Simulation summary

PET-MAD-S 1.6 (machine-learned potential) gives NbTi₃Si₄ (Pmmm) a volume of 14.8 Å³ per atom. MACE-MPA-0+D3(BJ) (machine-learned potential) predicts that Rb3Cl2I (P-6m2) has an elastic constant C11 of 16.15 GPa, an elastic constant C12 of 16.58 GPa, an elastic constant C13 of 8.60 GPa, an elastic constant C33 of 35.37 GPa and an elastic constant C44 of 9.50 GPa. GGA-PBEsol gives Zr₂N (P4₂/mnm) a volume of 15.7 Å³ per atom. GGA-PBE predicts that Ni2CuSn (Amm2) (at 4.5 GPa) has a volume of 13.1 Å³ per atom. In the lab, Ni2CuSn (Fm-3m) at ambient pressure shows a volume of 13.05 Å³/atom (diffraction). GGA-PBEsol gives ZnHgCd₃Se₅ (Cc) (remark: doubtful: the gap is so narrow that the bands may be inverted) an electron effective mass of 0.03 electron masses. PBE+D3(BJ) predicts that WTaS₂Se₂ (P-6m2) has a formation energy of -0.87 eV per atom. GGA-PBEsol predicts that Cd₃SrO₄ (R-3m) (lattice fixed to that of SrCa₃O₄) has a mean distance to the nearest neighbour of 2.422 Å and a mean distance from the Cd site to its 6 nearest neighbours of 2.412 Å. GGA-PBEsol predicts that hcp Al (P63/mmc) has a density of 2.744 g/cm³, a mean distance to the nearest neighbour of 2.841 Å, a lattice constant a of 2.841 Å, a lattice constant c of 4.671 Å and a mean distance from the Al site to its 12 nearest neighbours of 2.847 Å. In the lab, Al (phase not stated) shows a density of 2.7 g/cm³ (293 K, cubic). GGA-PBEsol gives ordered Ga₀.₅Al₀.₅P (Cm) (uniaxial strain ε = +2.4% along [010]) an electron effective mass of 0.33 electron masses. revPBE predicts that TiNaAs (P4/nmm) has a formation energy of -0.58 eV per atom. LDA gives AgO (P42/mmc) (-1.6% biaxial strain in the (001) plane) a density of states within about 0.2 eV of the Fermi level of 0.465 states/eV per atom and a mean Fermi velocity of 3.445 10⁵ m/s. GGA-PBEsol predicts that Al₃Sc₄N₇ (Immm) ((001) in-plane biaxial strain of -2.4%) has a volume of 9.6 Å³ per atom. r²SCAN gives MnFeCoNi9 (Amm2) a magnetic moment of 1.24 μB per atom. PBE0@PBE predicts that a 2D slab of Ge₂BiSb₃Te₈ (strained +2.25% along both in-plane axes) has a theoretical band gap of 1.05 eV. HSE06@PBE predicts that Sn3SiO8 (R-3) has a theoretical band gap of 2.53 eV. GGA-PBEsol predicts that ordered Ge₁.₅Si₁.₅N₄ (Imm2) has a volume of 9.2 Å³ per atom.